Computed values

| formula | space group | system | theory | remark | result | experimental value |
|---|---|---|---|---|---|---|
| cubic RuSc | Pm3̄m, cubic | lattice fixed to that of ScPt | r2SCAN | - | C44 32.08 GPa; Voigt-Reuss-Hill Poisson ratio ν_VRH 0.317; longitudinal wave speed cL in a polycrystal 4.939 km/s; speed of sound (shear waves, polycrystal) 2.555 km/s; θD from the mean sound velocity 326.4 K | - |
| Ba2ZrTiO6 | Fm-3m | -3.6% uniaxial strain along [001] | PBEsol | - | energy difference ΔE with respect to the unstrained lattice 17.18 meV/atom; uniaxial stress σ (positive in tension) -11.71 GPa | - |
| La2ScAlO6 | R-3 | - | SevenNet-l3i5+D3(BJ) (machine-learned potential) | without LO-TO splitting | highest optical phonon frequency at Γ 718 cm-1 | - |
| monoclinic Pd₃PtGe₄ | Pm, monoclinic | (001) biaxial strain, ε = -3% | PBE | - | D(E) averaged from about 0.2 eV below to about 0.2 eV above EF 0.320 states/eV per atom; energy difference ΔE with respect to the unstrained lattice 14.12 meV/atom; ⟨σ∥⟩ (tension positive) -4.397 GPa | - |
| WNbS₂Se₂ | - | two-dimensional structure | RPBE | doubtful | vacuum work function 5.66 eV | - |
| monoclinic InSc₆N₇ | C2/m, monoclinic | shear strain of +6.75% between the [010] and [100] directions | rev-vdW-DF2 | - | calculated bandgap energy 0.36 eV | - |
| HfPtS4 | P2/m | -1.5% uniaxial strain along [001] | PBE+D3(BJ) | - | mh* (harmonic average over directions) 0.553 m₀; energy difference ΔE with respect to the unstrained lattice 1.356 meV/atom; uniaxial stress σ (positive in tension) -1.405 GPa | - |
| tetragonal barium orthotitanate | I4/mmm, tetragonal | - | PBEsol | - | mean atomic volume 15.1 Å^3/atom | Ba2TiO4 (P21/c): volume = 17.65 Å³/atom (diffraction) |
| BiSbSe₃ | - | two-dimensional structure | HSE06 | doubtful | E_vac − E_VBM 5.95 eV | - |
| tetragonal Hf₃SrBa₂O₉ | P4/mmm, tetragonal | - | PBE | doubtful | mh* (harmonic average over directions) 1.392 m₀ | - |
| CsCl-type cesium bromide | Pm3̄m, cubic | - | HSE06@PBE | - | calculated Eg^dir 5.762 eV | band gap = 7.3 eV |
| tetragonal SnRu₂PbO₆ | P4/mmm, tetragonal | - | PET-OMat-S (machine-learned potential) | - | GH 48.29 GPa; polycrystalline Young's modulus (Hill) 131.7 GPa; C11 222.6 GPa; C12 129.4 GPa; C13 127.7 GPa; C33 226.2 GPa | - |